First-principles data

compound & space group & system & functional & remark & result & measured \\
\hline
Ca2BiO2(AsO4) & Cmc21 & - & AMSET without the carriers' screening of phonons (r2SCAN's bands fitted to HSE06's, with spin-orbit coupling) & - & share of polar phonons in the pure crystal's scattering of electrons at 600 K 96 %; ratio of the best axis's peak power factor with electrons at 600 K by AMSET to the worst axis's at that doping 19.5; peak power factor with electrons at 600 K by AMSET along the best axis 6.0 μW/(cm K²); conductivity with 10¹⁹ electrons per cm³ at 600 K by AMSET 4 S/cm; mobility with 10¹⁹ electrons per cm³ at 600 K by AMSET 2 cm²/(V s) & - \\
(0 0 1)-oriented monoclinic Hf$_2$CuGe$_2$ surface & #12 & - & r2SCAN & - & work function 4.78 eV & - \\
orthorhombic Hf$_3$SiC & #63 & - & r2SCAN & - & theoretical band gap 0.00 eV & - \\
Ca3MoO6 & P21/c & - & HSE06 & - & theoretical least direct gap 4.12 eV; density 4.06 g/cm³; energy above competing phases 21 meV/atom & - \\
As4S4 & C2/c & (20-1) surface & r2SCAN+rVV10 & - & surface energy 0.19 J/m² & - \\
Hf3Si2 & P4/mbm & (211) surface & r2SCAN+rVV10 & - & surface energy 2.36 J/m² & - \\
tetragonal Ga$_2$SiTe & #122 & - & G0W0 with spin-orbit coupling & - & theoretical band gap 1.43 eV & - \\
defect chalcopyrite manganese thiogallate & - & start: r²SCAN & G0W0@r2SCAN & - & band gap by G0W0 from r2SCAN 3.99 eV; least direct gap within one spin by G0W0 from r2SCAN 3.99 eV; splitting of the conduction edge between the spins by G0W0 from r2SCAN 0.00 eV; splitting of the valence edge between the spins by G0W0 from r2SCAN 0.00 eV & band gap = 3.47 eV (single crystal, in the basal plane, spectroscopic ellipsometry) \\
CsErSe2 & R-3m & - & full matrix elements in PBEsol, on HSE06's bands & - & hole mobility from full matrix elements 19 cm²/(V s) & - \\
AgCuCdSnSe4 & I-4 & - & r2SCAN+rVV10 & - & volume 25.8 Å³ per atom & - \\
orthorhombic bismuth tantalate & - & - & r2SCAN & - & lattice thermal conductivity along a at 300 K by the Boltzmann equation in r2SCAN 4.20 W/(m K); lattice thermal conductivity along b at 300 K by the Boltzmann equation in r2SCAN 3.14 W/(m K); lattice thermal conductivity along c at 300 K by the Boltzmann equation in r2SCAN 3.15 W/(m K); free path beyond which half of the heat is carried at 300 K by the Boltzmann equation in r2SCAN 8.8 nm; mean lattice thermal conductivity with one isotope of each element at 300 K by the Boltzmann equation in r2SCAN 3.50 W/(m K); share of the heat-carrying phonons' scattering that is by four-phonon collisions at 300 K by the Boltzmann equation in r2SCAN 10.0 % & - \\
cubic MgTi$_4$O$_8$ & #216 & wavelength: 633, thickness: 10 & PBEsol & - & mean absorption of a small sphere in water from 400 to 700 nm 1.3 μm² per μm³; mean absorption of a small sphere in water from 700 to 1350 nm 19.5 μm² per μm³; mean ε2 of the transitions between bands from 800 to 2500 nm 4.65 & - \\
hexagonal Mg$_2$ZnBN$_3$ & #194 & - & r2SCAN & - & density 3.28 g/cm³; energy above competing phases 6 meV/atom; cohesive energy 4.50 eV/atom & - \\
orthorhombic CaMnSnO$_4$ & #74 & - & r2SCAN+U & - & density 4.81 g/cm³; energy above competing phases 52 meV/atom & - \\
Bi$_2$SrZn & I4/mmm & gap: HSE06, wavelength: 248, period: 100, width: 30, height: 150 & an index that was given by hand & with an index that was given by hand & wire-grid extinction ratio at 248 nm 18.8 dB; wire-grid transmittance at 248 nm 50 %; film's refractive index n at 248 nm 0.89; film's extinction coefficient k at 248 nm 2.52 & - \\
trigonal SnH$_6$S$_2$Cl$_6$ & #150 & - & HSE06 with spin-orbit coupling & - & spin splitting at the valence edge in HSE06 4 meV; valley splitting of the valence edge in HSE06 0.000 meV & - \\